Calculated properties

formula; symmetry; case; functional; remark; result; experiment
Zn2As2O7; C2/m; -; r2SCAN; -; bulk modulus B_0 122 GPa; -
NaCl-type MgSe; -; nonmagnetic calculation; r2SCAN+rVV10; -; enthalpy of formation -1.47 eV/atom; MgSe (Fm-3m): formation enthalpy -293 kJ/mol (powder, tabulated experimental enthalpy)
KYC8O8; P4/mcc; (100) surface; r2SCAN; may be polar; E_surf 0.48 J/m2; -
wolframite-type MnMoO4; P2/c; -; DFT (HSE06); -; bandgap of the HSE06 calculation used as input to G0W0 2.52 eV; -
TiZn2 Laves phase(21-30) surface; -; -; PBEsol; -; E_surf 1.87 J/m2; -
MnPO4·H2O; C2/c; -; r2SCAN+U; -; bulk modulus B_0 71 GPa; -
HgInAsSe; R3m; -; r2SCAN+rVV10; -; enthalpy of formation -0.32 eV/atom; -
AgMnF6; P-1; -; r2SCAN+U; -; enthalpy of formation -2.08 eV/atom; -